{"compound": "YTiC4", "space_group": "Pmmm", "method": "SevenNet-0 (machine-learned potential)", "mean atomic volume [Å³ per atom]": 9.4}
{"compound": "CaH2", "space_group": "Fm-3m", "expt.": "CaH2 (Pnma): volume 12.25 Å³/atom (150 K, diffraction)", "method": "PET-OMat-S+D3(BJ) (machine-learned potential)", "mean atomic volume [Å³ per atom]": 12.8}
{"compound": "Ti2TaCrC2", "space_group": "P63/mmc", "method": "DFT (PBEsol)", "mean atomic volume [Å³ per atom]": 12.2}
{"compound": "InGaSb2", "space_group": "P3m1", "method": "MACE-MPA-0 (machine-learned potential)", "mean atomic volume [Å³ per atom]": 32.9}
{"compound": "SnCuCe", "space_group": "P63/mmc", "expt.": "volume 23.84 Å³/atom (diffraction)", "method": "SevenNet-0 (machine-learned potential)", "mean atomic volume [Å³ per atom]": 23.3}
{"compound": "Mg3Zn3S4Se2", "space_group": "R3", "system": "1 + 1 superlattice", "method": "PET-MAD-S 1.6 (machine-learned potential)", "mean atomic volume [Å³ per atom]": 22.2}
{"compound": "ordered Hf0.25Zr0.25Ti0.5Si0.5Ge0.5", "space_group": "Pm", "system": "superlattice period 2 + 2", "method": "DFT (PBE)", "mean atomic volume [Å³ per atom]": 16.8}
{"compound": "PdPtGe2", "space_group": "Pmc21", "method": "PET-OMat-S (machine-learned potential)", "mean atomic volume [Å³ per atom]": 16.7}
{"compound": "InAlCa", "space_group": "P-4m2", "system": "superlattice period 2 + 2", "method": "r2SCAN meta-GGA", "mean atomic volume [Å³ per atom]": 24.0}
{"compound": "TaGeSi", "space_group": "Fdd2", "method": "PET-MAD-S 1.6 (machine-learned potential)", "mean atomic volume [Å³ per atom]": 15.1}
{"compound": "tulameenite (CuPt2Fe)", "method": "DFT (PBE)", "remark": "not the ground state", "mean atomic volume [Å³ per atom]": 14.0}
{"compound": "InScY", "space_group": "P3m1", "system": "superlattice period 2 + 2", "method": "SevenNet-0 (machine-learned potential)", "mean atomic volume [Å³ per atom]": 26.0}
{"compound": "Mg3Sb2P4", "space_group": "P-43m", "method": "PET-OMAD-S (machine-learned potential)", "mean atomic volume [Å³ per atom]": 25.0}
{"compound": "CuAgTi2", "space_group": "P4mm", "method": "DFT (PBE)", "mean atomic volume [Å³ per atom]": 15.8}
{"compound": "AlCuCoV", "space_group": "P4mm", "method": "DFT (PBE)", "mean atomic volume [Å³ per atom]": 12.4}
{"compound": "ordered Sn0.125Ge0.125Si0.75", "space_group": "P3m1", "system": "superlattice period 2 + 2", "method": "DFT (PBEsol)", "mean atomic volume [Å³ per atom]": 22.0}
{"compound": "AlGaB4N6", "space_group": "Pm", "system": "1 + 1 superlattice", "method": "r2SCAN meta-GGA", "mean atomic volume [Å³ per atom]": 7.5}
{"compound": "TiSi2C3", "space_group": "P63mc", "method": "r2SCAN meta-GGA", "mean atomic volume [Å³ per atom]": 11.2}
{"compound": "ordered Ta0.5Nb0.5WCN", "space_group": "Pm", "system": "superlattice period 2 + 2", "method": "r2SCAN meta-GGA", "mean atomic volume [Å³ per atom]": 10.7}
{"compound": "ScGdO3", "space_group": "P-3m1", "system": "superlattice period 2 + 2", "expt.": "ScGdO3 (Pnma): volume 12.47 Å³/atom (diffraction)", "method": "MACE-MPA-0 (machine-learned potential)", "mean atomic volume [Å³ per atom]": 12.8}
{"compound": "orthorhombic PdGe", "expt.": "volume 15.75 Å³/atom (diffraction)", "method": "r2SCAN meta-GGA", "mean atomic volume [Å³ per atom]": 16.1}
{"compound": "Co3Ta", "space_group": "I4/mmm", "expt.": "Co3Ta (Pm-3m): volume 12.36 Å³/atom (diffraction)", "method": "DFT (PBEsol)", "mean atomic volume [Å³ per atom]": 11.7}
{"compound": "RuMo2TiC2", "space_group": "Imm2", "method": "r2SCAN meta-GGA", "mean atomic volume [Å³ per atom]": 12.1}
{"compound": "ordered MnSb0.5As0.5", "space_group": "P-3m1", "system": "superlattice period 4 + 4", "method": "MACE-MPA-0 (machine-learned potential)", "mean atomic volume [Å³ per atom]": 18.1}